{"compound": "Cu4Zn2SiGeS4Te4", "space_group": "Amm2", "method": "r²SCAN-L", "mean atomic volume [Å3/atom]": 22.5}
{"compound": "Na4In4AsP3", "space_group": "No. 1", "method": "DFT-HSE06", "mean atomic volume [Å3/atom]": 25.7}
{"compound": "MnCo4Ni4", "system": "(100) surface slab, around 11 Å in thickness, indices relative to the ordered structure's axes", "method": "DFT-r2SCAN", "vacuum work function [eV]": 4.44}
{"compound": "Sr2ZnIn2", "space_group": "C2/m", "method": "DFT-r2SCAN", "average DOS within approximately ±0.4 eV of the Fermi level [states/eV per atom]": 0.620}
{"compound": "In8P6AsSb", "space_group": "No. 6", "system": "neutral vacancy on the phosphorus sublattice (V_P) (site 6 of 6), 32-atom cell, μ_i = μ_i(pure element)", "method": "DFT-HSE06", "remark": "doubtful: it includes the strain energy of another functional's geometry", "formation energy [eV]": 2.61}
{"compound": "TlCl (thallous chloride)", "space_group": "No. 225", "system": "(001) facet, 12.7-Å-thick slab", "method": "LAK", "computed energy gap [eV]": 3.47, "measured": "bulk TlCl (Pm-3m): band gap = 3.2 eV (single crystal, luminescence excitation spectra)"}
{"compound": "MgCd3Se2Te2", "space_group": "No. 156", "system": "selenium-site arsenic (As_Se) (site 1 of 4), site fraction 1/12", "method": "WC", "remark": "doubtful: it includes the strain energy of another functional's geometry", "ΔE_sub [eV]": 1.88}
{"compound": "SrTcO3", "system": "(110) surface slab, around 10 Å in thickness, indices relative to the ordered structure's axes", "method": "WC", "computed min. direct gap [eV]": 0.641}